{"compound": "Ba4CaCl10", "space_group": "R-3m", "method": "r2SCAN+rVV10", "volume [Å³ per atom]": 30.7}
{"compound": "Sc3AsOS", "space_group": "P21/m", "method": "DFT (r2SCAN)", "volume [Å³ per atom]": 18.3}
{"compound": "Li3ZnNb4O12", "space_group": "P1", "method": "DFT (r2SCAN)", "volume [Å³ per atom]": 10.8}
{"compound": "Y2In5Ge", "space_group": "Pmmm", "method": "DFT (r2SCAN)", "volume [Å³ per atom]": 23.8}
{"compound": "Na2Y2PaS6", "space_group": "C2/m", "method": "r2SCAN+rVV10", "volume [Å³ per atom]": 24.7}
{"compound": "Er2Zn17", "space_group": "R-3m", "experiment": "volume 15.95 Å³/atom (diffraction)", "method": "DFT (r2SCAN)", "volume [Å³ per atom]": 15.3}
{"compound": "Cr2Fe", "space_group": "Fmmm", "method": "DFT (r2SCAN)", "volume [Å³ per atom]": 12.9}
{"compound": "MnFeIrGa", "space_group": "F-43m", "method": "DFT (r2SCAN)", "volume [Å³ per atom]": 13.5}
{"compound": "C15 YNi2", "experiment": "volume 15.26 Å³/atom (diffraction)", "method": "DFT (r2SCAN)", "volume [Å³ per atom]": 15.1}
{"compound": "CaAu4Al8Si", "space_group": "I4/mmm", "method": "DFT (r2SCAN)", "volume [Å³ per atom]": 18.5}
{"compound": "VNi5", "space_group": "C2/m", "method": "DFT (r2SCAN)", "volume [Å³ per atom]": 10.7}
{"compound": "YCu11Al", "space_group": "C2/m", "method": "DFT (r2SCAN)", "volume [Å³ per atom]": 13.1}
{"compound": "SrHf4Se8", "space_group": "R-3m", "method": "r2SCAN+rVV10", "volume [Å³ per atom]": 27.2}
{"compound": "Ti4GaGeN2", "space_group": "P-6m2", "method": "DFT (r2SCAN)", "volume [Å³ per atom]": 12.8}
{"compound": "NaGaSiF6", "space_group": "P312", "method": "DFT (r2SCAN)", "volume [Å³ per atom]": 14.8}
{"compound": "ordered Sr1.5Ca0.5Sb", "space_group": "Ibam", "method": "r2SCAN+rVV10", "volume [Å³ per atom]": 35.3}
{"compound": "Ti6MnAl2", "space_group": "P-62m", "method": "DFT (r2SCAN)", "volume [Å³ per atom]": 16.5}
{"compound": "Cs2LiNp3S8", "space_group": "P1", "method": "r2SCAN+rVV10", "volume [Å³ per atom]": 31.9}
{"compound": "Sc6PTe3Se2", "space_group": "C2/m", "method": "DFT (r2SCAN)", "volume [Å³ per atom]": 22.6}
{"compound": "YMgGa6", "space_group": "P4/mmm", "method": "DFT (r2SCAN)", "volume [Å³ per atom]": 18.4}
{"compound": "Th7Os3", "space_group": "P63mc", "method": "DFT (r2SCAN)", "volume [Å³ per atom]": 27.6}
{"compound": "RbCrVS3", "space_group": "P21/m", "method": "DFT (r2SCAN)", "volume [Å³ per atom]": 21.8}
{"compound": "SrReO4Cl", "space_group": "C2/m", "method": "DFT (r2SCAN)", "volume [Å³ per atom]": 20.7}
{"compound": "NaTiGe(PO4)3", "space_group": "R-3", "method": "DFT (r2SCAN)", "volume [Å³ per atom]": 12.0}
{"compound": "Ba7PtAg4", "space_group": "Cm", "method": "DFT (r2SCAN)", "volume [Å³ per atom]": 42.0}
{"compound": "Lu2Ir2O7", "space_group": "Fd-3m", "method": "DFT (r2SCAN)", "volume [Å³ per atom]": 11.6}
{"compound": "ScMg8", "space_group": "I4/mmm", "method": "DFT (r2SCAN)", "volume [Å³ per atom]": 22.8}
{"compound": "Ca2Mg3Cu2", "space_group": "C2/m", "method": "DFT (r2SCAN)", "volume [Å³ per atom]": 22.8}
{"compound": "Ba2Sr2Y2Cu6O13", "space_group": "Fmm2", "method": "DFT (r2SCAN)", "volume [Å³ per atom]": 13.6}
{"compound": "ZrPdCuGa", "space_group": "F-43m", "method": "DFT (r2SCAN)", "volume [Å³ per atom]": 15.7}
{"compound": "CrFe2Ni9", "space_group": "P4/mmm", "method": "DFT (r2SCAN)", "volume [Å³ per atom]": 10.9}
{"compound": "AuZnBi", "space_group": "R-3m", "method": "r2SCAN+rVV10", "volume [Å³ per atom]": 22.9}